Calculated properties

Measurements on unstrained MnPd (CuAuI type, P4/mmm) find an ordered moment of 4.4 μB (for Mn, 298 K, neutron diffraction). At the r2SCAN level, B2 MnPd (sheared by +3.6% between the [110] and [001] axes) (remark: not the ground state) shows a N(E) within ~0.2 eV of E$_F$ of 0.508 states/eV per atom, a spin polarization P close to the Fermi level of -45.83 %, a largest atomic spin magnetic moment of 4.227 μ_B, a strain energy per atom of 4.856 meV atom⁻¹ and a shear stress component of 2.850 GPa.

At the LDA level, MgNi3S4 in P-43m (+1.5% shear strain between [001] and [110]) shows a N(E) within ~0.2 eV of E$_F$ of 0.815 states/eV per atom, a strain energy per atom of 0.280 meV atom⁻¹ and a shear stress component of 0.365 GPa.

At the PBEsol level, cesium hexachloroantimonate (CsSbCl$_6$) in R$\bar{3}$ (ε$_{biax}$ = -1.2% in the (0001) plane) shows a total (electronic + ionic) dielectric constant of 6.5.

According to HSE06, Cd$_3$Mg$_2$S$_4$Te in R3m has a formation energy from the elements of -0.98 eV/atom.

At the r2SCAN level, TlK$_4$CuO$_2$S in P4/mmm (remark: doubtful) shows a direction-averaged hole mass m$_h$ (harmonic mean) of 4.238 m0.

According to r2SCAN, IrPt in Pmma has a lowest zone-centre optic mode frequency (negative when imaginary) of 56.95 cm-1.

According to HISS, niobium arsenide (NbAs) in P4/nmm has a N(E) within ~0.2 eV of E$_F$ of 0.327 states/eV per atom and an average electron speed at the Fermi level of 4.519 10⁵ m/s.

At the PBEsol level, ZrV$_3$In$_2$C$_2$ in P3m1 shows an atomic volume of 14.2 Å³ per atom.

At the r2SCAN level, V$_2$MoPd in P4/mmm (remark: without LO-TO splitting) shows an ω$_{max}$(Γ) of 280 cm-1.

At the optB86b-vdW level, Cd4PbS4Se in R3m (remark: doubtful: it includes the strain energy of another functional's geometry) shows a formation energy from the elements of -0.60 eV/atom.

According to PBEsol, Fe$_7$Ga in Fm$\bar{3}$m (remark: doubtful: the cell isn't fully relaxed) has a c$_{44}$ of 109.4 GPa, a largest atomic spin magnetic moment of 1.939 μ_B, a polycrystalline Poisson's ratio ν (Hill average) of 0.179, a polycrystalline P-wave velocity of 4.379 km s⁻¹, an aggregate shear-wave velocity V$_S$ of 2.739 km s⁻¹ and an elastic-constant Debye temperature T$_D$ of 405.4 K.

At the HSE06 level, Cd$_2$HgTe$_3$ in Imm2 shows a computed minimum direct energy gap of 0.943 eV.

At the r2SCAN+D3(BJ) level, boron triiodide (BI$_3$) in P6$_3$/m shows a lowest zone-centre optic mode frequency (negative when imaginary) of 26.81 cm-1.

When unstrained MoS2 (R3m) is measured, the volume is 17.68 Å³/atom (diffraction). At the r2SCAN+D3(BJ) level, 3R-molybdenum disulphide (uniaxial strain ε = +3% along [11$\bar{2}$0]) shows an atomic volume of 18.1 Å³ per atom.

At the rMS-RPBEl level, TiAg in Pmma shows a magnetic moment per atom of 0.66 μB/atom.

At the HSE06 level, CuSc$_2$O in R3m (remark: without LO-TO splitting) shows an ω$_{max}$(Γ) of 353 cm-1.

According to LDA, Y$_4$AuZn in P4/mmm has an atomic volume of 24.5 Å³ per atom.

At the r2SCAN level, Tl$_3$NbO$_4$ in Imm2 shows a maximum first-shell bond length around thallium of 2.786 angstrom.

According to PBEsol, ScGa$_5$N$_6$ in Cm has a formation energy from the elements of -0.73 eV/atom.

At the HSE06 level, SnGeSi$_6$ in Pm (sheared by +2.25% between the [100] and [001] axes) shows a computed minimum direct energy gap of 0.663 eV.

At the r2SCAN level, BaCdOSe in P6$_3$mc (ε$_{biax}$ = -0.75% in the (0001) plane) shows an out-of-plane strain normal to (0001) of 0.839 %.

According to r2SCAN, LiRhS$_2$ in P$\bar{3}$m1 has a formation energy from the elements of -0.99 eV/atom.

According to PBEsol, Ge$_2$Se$_3$S in Fmm2 has a theoretical density of 5.464 g/cm³, a mean NN distance of 2.466 angstrom, a cell parameter a of 6.911 angstrom, a lattice parameter b of 8.544 angstrom, a c-axis lattice parameter of 8.528 angstrom and an average distance from the Ge site to its 8 nearest neighbors of 2.916 angstrom.

According to LDA, VFeCoGa in F$\bar{4}$3m has a magnetic moment per atom of 0.19 μB/atom.

At the PBEsol level, Mg3Hg2O5 in Immm shows an atomic volume of 11.6 Å³ per atom.

According to r2SCAN, antiperovskite Sr3SnO in Pm-3m (-0.8% uniaxial strain along [001]) has a computed band gap of 0.00 eV.

According to r2SCAN+D3(BJ), HfSeTe in P3m1 has a lowest zone-centre optic mode frequency (negative when imaginary) of 16.80 cm-1.

When MnNi2Ga (phase not stated) is measured, the ordered moment is 2.8 μB (for Mn, 100 K, polarised neutron diffraction). According to HSE06, MnNi2Ga in P4/mmm (remark: doubtful: it relaxed to a cell whose proportions differ from the given one's by over 8%) has a N(E) within ~0.2 eV of E$_F$ of 0.282 states/eV per atom, a spin polarization P close to the Fermi level of -10.50 % and a largest atomic spin magnetic moment of 4.106 μ_B.

According to HSEsol+SOC, BaIn$_2$Ga$_2$ in I4/mmm (pressurized to 6 GPa) has a computed band gap of 0.00 eV.

At the r2SCAN level, Rb$_3$WO$_3$F$_3$ in R3 (sheared by +3% between the [1$\bar{1}$00] and [11$\bar{2}$0] axes) shows a lowest zone-centre optic mode frequency (negative when imaginary) of 47.82 cm-1, a mean high-frequency relative permittivity of 2.410 and a static refractive index n(0) averaged over directions of 1.552.

According to PBEsol, Cd$_3$SnSe$_4$ in I$\bar{4}$2m (remark: without LO-TO splitting) has an ω$_{max}$(Γ) of 176 cm-1.

At the PET-OMAD-S (machine-learned potential) level, PbSn$_3$Te$_3$Se in Amm2 (remark: without LO-TO splitting) shows an ω$_{max}$(Γ) of 129 cm-1.